First-principles data

compound; symmetry; system; functional; remark; result; observed
tetragonal magnesium copper gallium selenide Mg₂CuGaSe₄; I4̄2m, No. 121; -; DFT (PBEsol); -; bulk modulus B 57 GPa; -
zinc-blende HgSe; F-43m; +2% biaxial strain in the (110) plane; Stillinger-Weber (force field); without LO-TO splitting; highest phonon wavenumber at q = 0 (without LO–TO splitting) 213 cm-1; unstrained HgSe (F-43m): highest zone-centre phonon 133 cm⁻¹ (90 K, Raman scattering)
rock-salt tin arsenide; -; pressure: 1 GPa; PET-OMAD-S (machine-learned potential); -; bulk modulus B 74 GPa; -
rhombohedral ordered Mg₀.₄Cd₀.₆S; R3̄m, No. 166; (101̄0) plane strained biaxially by +2%; DFT (PBEsol); doubtful; static εr 27.7; -
BaMgAl3; F222; -; DFT (PBEsol); -; DOS near EF (about ±0.4 eV) 0.378 states/eV per atom; -
tetragonal magnesium cadmium zinc sulfide Mg₂Cd₃ZnS₆; P4̄m2, No. 115; -; r2SCAN meta-GGA; -; volume 23.4 Å³/atom; -
SnSi4C; Imm2; at 8 GPa; r2SCAN meta-GGA; -; "length of lattice vector a 3.500 Å; lattice parameter b 3.733 Å; cell parameter along the c axis 15.84 Å; ρ_calc 3.901 g/cm3; average distance from each atom to its closest neighbor 2.158 Å; shortest Sn–neighbor distance in the first coordination shell 2.208 Å"; -
cubic barium lanthanum selenide BaLa₂Se₄; Fd3̄m, No. 227; -; r2SCAN meta-GGA; -; reciprocal of the direction-averaged inverse hole effective mass 0.929 m_e; -
AgCd2InO4; I-42m; -; HISS; -; effective mass of electrons 0.24 m_e; -
TiNbCu; P4/nmm; -; DFT (PBEsol); -; bulk modulus B 153 GPa; -
rhombohedral cesium chloride CsCl₃; R3̄m, No. 166; -; DFT-LDA; -; effective mass of electrons 0.79 m_e; -
tetragonal sodium silver niobium oxide Na₂AgNbO₄; I4̄2m, No. 121; -; GAM; -; "reciprocal of the direction-averaged inverse hole effective mass 2.321 m_e; G_VRH 18.09 GPa; polycrystalline Young's modulus (Hill) 48.18 GPa; elastic constant C11 66.29 GPa; elastic constant C12 43.45 GPa"; -